cubic barium stannate (Pm-3m, No. 221) | r2SCAN+rVV10 | volume 14.0 Å3/atom; vs lab value: volume = 13.87 Å³/atom (diffraction)
calcium magnesium silicide (CaMgSi) (P4/nmm, No. 129) | DFT-LDA | volume 22.0 Å3/atom; vs lab value: CaMgSi (Pnma): volume = 22.68 Å³/atom (100 K, diffraction)
Ag8CuNi (Cmmm) | HSE12s | volume 16.5 Å3/atom
ZnGa4As4S (R3m, No. 160) | r2SCAN+rVV10 | volume 21.9 Å3/atom
NbAg2Au2 (Cm, No. 8) | r2SCAN+SOC | volume 17.2 Å3/atom
Pt7Ni (Fm-3m, No. 225), (001) biaxial strain, ε = +2% | MEAM (force field) | volume 14.7 Å3/atom
In3GaAlN5 (R3m) | GFN1-xTB (tight binding) | volume 15.3 Å3/atom
zinc silicon nitride (ZnSiN2) (I-42d, No. 122) | mBEEF | volume 10.3 Å3/atom
In2NP (R3m, No. 160) | r2SCAN+SOC | volume 20.3 Å3/atom
Pd2Ag2Zn (I4/mmm) | optB88-vdW | volume 15.8 Å3/atom
Ba2MgH6 (P-3m1) | WC | volume 13.6 Å3/atom
CdHgSnGeAs4 (I-4, No. 82) | r2SCAN meta-GGA | volume 26.9 Å3/atom
Al4AsSb3 (P3m1), -1.5% uniaxial strain along [0001] | PET-OMat-S (machine-learned potential) | volume 28.3 Å3/atom
bismuth oxyselenide (Bi2O2Se) (I4/mmm, No. 139) | BEEF-vdW | volume 19.5 Å3/atom; vs lab value: volume = 18.49 Å³/atom (diffraction)
Ti3NbMoGa3 (P4mm) | HSE06 hybrid DFT | volume 16.0 Å3/atom
SrPtZn2Si (I4mm, No. 107) | PET-OMAD-S (machine-learned potential) | volume 18.9 Å3/atom